Simulation summary

## K2GaBO4 (F-43m)
WC results
calculated Eg (direct): 3.477 eV

## KScTi2O6 (Fm-3m)
PBE results
remark: doubtful
hole effective mass (harmonic mean over directions): 1.034 m_0

## hexagonal Na₂BaSnO₄ (sodium barium tin oxide) (No. 187)
PBE+D3(BJ) results
DOS within ~0.2 eV of EF: 0.098 states/eV per atom

## In2AlGaS6 (R3)
r²SCAN results
electron effective mass m*: 0.12 m_0

## tetragonal intermetallic Li₃Cr₂Zn₃ (No. 99), +1% biaxial strain in the (001) plane
SevenNet-l3i5 (machine-learned potential) results
remark: doubtful: it relaxed to a cell whose proportions differ from the given one's by over 8%
elastic strain energy: 0.482 meV/atom
mean in-plane stress (negative in compression): 0.489 GPa

## TaSnSe₄ (tantalum tin selenide), atomically thin sheet, +1.5% uniaxial strain along a shortest lattice vector
CHGNet 0.3.0 (machine-learned potential) results
elastic strain energy: 0.478 meV/atom
uniaxial stress as force per unit width (positive for tension): 0.284 N/m

## rhombohedral LiScF₄ (lithium scandium fluoride) (No. 166)
SevenNet-0 (machine-learned potential) results
V/N: 11 A^3/atom

## CrB-type HfPt
PBEsol results
ρ: 17.04 g/cm^3
average nearest-neighbour interatomic distance: 2.718 Å
a-axis lattice constant: 3.339 Å
unit-cell edge length b: 10.23 Å
c: 4.261 Å
average distance from the Hf site to its 7 nearest neighbors: 2.798 Å

## monoclinic Ge₁₁Si₃ (No. 8)
HSE06 results
calculated Eg (direct): 1.485 eV

## trigonal AuInSe₂ (gold indium selenide) (No. 156)
PW91 results
DOS within ~0.2 eV of EF: 0.193 states/eV per atom

## monoclinic TaVSi₄ (tantalum vanadium silicide) (No. 3), +3% biaxial strain in the (001) plane
LDA results
d_max from Si to its first coordination shell: 3.227 Å
out-of-plane strain normal to (001): -1.201 %

## orthorhombic TiO₂ (titanium oxide) (No. 62)
B3LYP results
calculated energy gap: 4.9 eV
measured: TiO2 (anatase, I41/amd): band gap = 3.2 eV

## Na4FeO3 (Cc)
PBEsol results
largest atomic spin magnetic moment: 3.018 μB

## HfTaV4 (R-3m)
TPSS results
remark: doubtful: it includes the strain energy of another functional's geometry
heat of formation: 0.0 eV per atom

## rhombohedral Sc₂GaAlO₆ (scandium gallium aluminum oxide) (No. 146)
PBE results
V/N: 11 A^3/atom

## cubic intermetallic Co₃Mn (No. 221), -0.5% biaxial strain in the (001) plane
MACE-MPA-0 (machine-learned potential) results
V/N: 11 A^3/atom

## monoclinic SnSiO₄ (No. 3), -0.8% biaxial strain in the (100) plane
PBE+D3(BJ) results
calculated energy gap: 2.1 eV

## monoclinic MoIrGe₂ (molybdenum iridium germanide) (No. 4)
PBE results
calculated energy gap: 0.0 eV

## CdSnN2 (P-4m2)
PBE+D3 results
remark: doubtful
Voigt–Reuss–Hill shear modulus: 46.73 GPa
E_VRH: 123.0 GPa
single-crystal elastic constant C11: 195.4 GPa
single-crystal elastic constant C12: 42.28 GPa
single-crystal elastic constant C13: 89.68 GPa
single-crystal elastic constant C33: 169.7 GPa

## orthorhombic BaCaAu₂Si₂ (barium calcium gold silicide) (No. 25)
PET-OMAD-S (machine-learned potential) results
Voigt–Reuss–Hill shear modulus: 26.20 GPa
E_VRH: 69.07 GPa

## MnNiB2P2 (Pm), +2.4% biaxial strain in the (010) plane, other dimensions held
PBEsol results
DOS within ~0.2 eV of EF: 0.371 states/eV per atom
spin polarization near the Fermi level: -10.96 %
largest atomic spin magnetic moment: 1.681 μB
elastic strain energy: 15.96 meV/atom
mean in-plane stress (negative in compression): 9.578 GPa

## orthorhombic Sc₂AlGaN₄ (scandium aluminum gallium nitride) (No. 47)
PBE results
calculated Eg (direct): 0.825 eV

## monoclinic Y₂Sc₂AlN₅ (yttrium scandium aluminum nitride) (No. 12)
PBE results
hole effective mass (harmonic mean over directions): 0.406 m_0

## cubic intermetallic Ru₃RhAl₄ (No. 229)
RPBE results
DOS within ~0.2 eV of EF: 0.712 states/eV per atom

## monoclinic InGaAlN₃ (indium gallium aluminum nitride) (No. 8)
PBEsol results
remark: doubtful
relative permittivity εr (electronic contribution, averaged over directions): 6.197
direction-averaged n(0): 2.489

## In6As3SbP2 (P31m)
HSE03 results
calculated Eg (direct): 0.607 eV

## triclinic Zr₇P₄O₈ (No. 2)
PBEsol results
electron effective mass m*: 1.09 m_0

## TaVN2 (P3m1), at 4.5 GPa
PBEsol results
ΔV/V0: -1.733 %

## fluorite-type LuH2 (Fm-3m)
PW91 results
DOS within ~0.2 eV of EF: 0.193 states/eV per atom
Fermi velocity averaged over the Fermi surface: 7.154 10⁵ m/s
ħω_p (directional average): 5.122 eV
mean ρ0 × λ over crystal directions: 13.73 10⁻¹⁶ Ω m²

## monoclinic VMo₃Te₂S₆ (No. 6)
rev-vdW-DF2 results
DOS within ~0.4 eV of EF: 0.399 states/eV per atom

## hexagonal TaW₂MoSe₈ (tantalum tungsten molybdenum selenide) (No. 187)
PBE+D3(BJ) results
DOS within ~0.4 eV of EF: 0.202 states/eV per atom

## FeMoPBi (P3m1), +2.25% shear strain between [0001] and [1-100]
MACE-MPA-0 (machine-learned potential) results
elastic strain energy: 0.832 meV/atom
shearing stress: 0.677 GPa